Simulation summary

Calculations on the (100) surface of PdCrO4 (I41md) (9.5 Å film) with HISS yield a highest spin magnetic moment among all atomic sites of 1.847 Bohr magnetons.

Calculations on CsMnO6At (P312, #149) with PBEsol+SOC (remark: doubtful: the moment doesn't fit the electron count, so bands are partly filled on this k-mesh) yield a highest spin magnetic moment among all atomic sites of 2.511 Bohr magnetons and a magnitude of the largest atomic orbital magnetic moment of 0.033 Bohr magnetons.

With DFT-r2SCAN, we obtain for a (11-20)-oriented KIrF6 surface (R-3m, #166) (11.4 Å thin film) a highest spin magnetic moment among all atomic sites of 1.057 Bohr magnetons.

Calculations on Ti2MnTe6 (P-3m1) with HSE12 yield a highest spin magnetic moment among all atomic sites of 4.090 Bohr magnetons.

With BEEF-vdW, we obtain for MoPt15N32 (R-3, #148) (remark: doubtful: the moment doesn't fit the electron count, so bands are partly filled on this k-mesh) a highest spin magnetic moment among all atomic sites of 2.060 Bohr magnetons.

Calculations on the (0001) surface of NpCl3 (P63/m) (4.2 Å film) with DFT-r2SCAN yield a highest spin magnetic moment among all atomic sites of 3.921 Bohr magnetons.

Calculations on Ni_Cu in infinite-layer SrCuO2 (P4/mmm, #123) (1 out of 8) with r2SCAN+rVV10 yield a highest spin magnetic moment among all atomic sites of 0.491 Bohr magnetons.

With DFT-HSE06, we obtain for Sr2CuFeO3S (P4/nmm, #129) a highest spin magnetic moment among all atomic sites of 4.025 Bohr magnetons. In the lab, Sr2CuFeO3S (P4/nmm) shows an ordered moment of 3.42 μB (for Fe, 1.5 K, neutron powder diffraction).

With DFT-PBEsol, we obtain for Fr2MnCl4 (I4/mmm, #139) a highest spin magnetic moment among all atomic sites of 4.353 Bohr magnetons.

With r2SCAN+rVV10, we obtain for Ba2NiF6 (P-3m1, #164) a highest spin magnetic moment among all atomic sites of 1.743 Bohr magnetons. When Ba2NiF6 (tetragonal, I4/mmm) is measured, the ordered moment is 1.9 μB (for Ni, 4.2 K).

Calculations on a (11-20)-oriented V3PO7 surface (R3m, #160) (8.0 Å thin film) with DFT-HSE06 yield a highest spin magnetic moment among all atomic sites of 1.636 Bohr magnetons.

With r2SCAN+D3(BJ), we obtain for Ba_K (next to 4 F and 2 H) in K2HF (P4/mmm, #123) (1 out of 16) a highest spin magnetic moment among all atomic sites of 0.130 Bohr magnetons.